DFT results

* Ge2As2Te5 (P-3m1), +2.4% biaxial strain in the (0001) plane: rVV10 strain along the (0001) plane normal -2.447 %
* α-cristobalite silica (P4₁2₁2, #92), uniaxially strained by +1% along [110]: GGA-PBE theoretical smallest valence-to-conduction band gap at the same k-point 5.482 eV; vs measured: unstrained SiO2 (P42/mnm): optical gap 8.75 eV (single crystal, 290 K, optical absorption threshold)
* ErCo₂P (Pnma, #62): GGA-PBE ΔE_f -0.74 eV per atom
* K4AgAuSbAs (Cm), +1.5% biaxial strain in the (001) plane, other dimensions held: B3PW91 theoretical energy gap 2.00 eV
* V₆AlSiC₄ (P6̄m2, #187): PW91 N(E) within ~0.4 eV of E_F 0.557 states/eV per atom
* TiTa₂Nb₂N₅ (R3m, #160): GGA-PBE theoretical energy gap 0.00 eV
* ScZnInC₂ (P4̄m2, #115): GGA-PBEsol (remark: doubtful: the gap is so narrow that the bands may be inverted) directional harmonic mean hole mass ⟨1/m_h*⟩⁻¹ 0.348 m0
* WC-type molybdenum phosphide, (0001) biaxial strain, ε = -2.25%: GGA-PBE N(E) within ~0.2 eV of E_F 0.364 states/eV per atom, mean carrier speed at the Fermi energy 6.577 10⁵ m/s, strain energy 18.34 meV atom⁻¹, mean in-plane normal stress in the tension-positive convention -8.948 GPa
* SrGaSiH (P3m1, #156): HSE06@PBE theoretical energy gap 0.99 eV
* PtNi₂CoAl₂ (P4mm, #99): GGA-PBE ΔE_f -0.44 eV per atom
* beta-tin silicon (I4₁/amd, #141), (001) biaxial strain, ε = +1%: GFN1-xTB (tight binding) (remark: without LO-TO splitting) top zone-centre optical mode 282 cm^-1; vs measured: unstrained Si (diamond, Fd-3m): highest zone-centre phonon 520.2 cm⁻¹ (single crystal, 298 K, Raman scattering)
* monoclinic indium monoselenide (C2/m, #12): GW (G0W0@PBE) theoretical smallest valence-to-conduction band gap at the same k-point 1.502 eV; vs measured: InSe (hexagonal layered): smallest direct gap 1.4 eV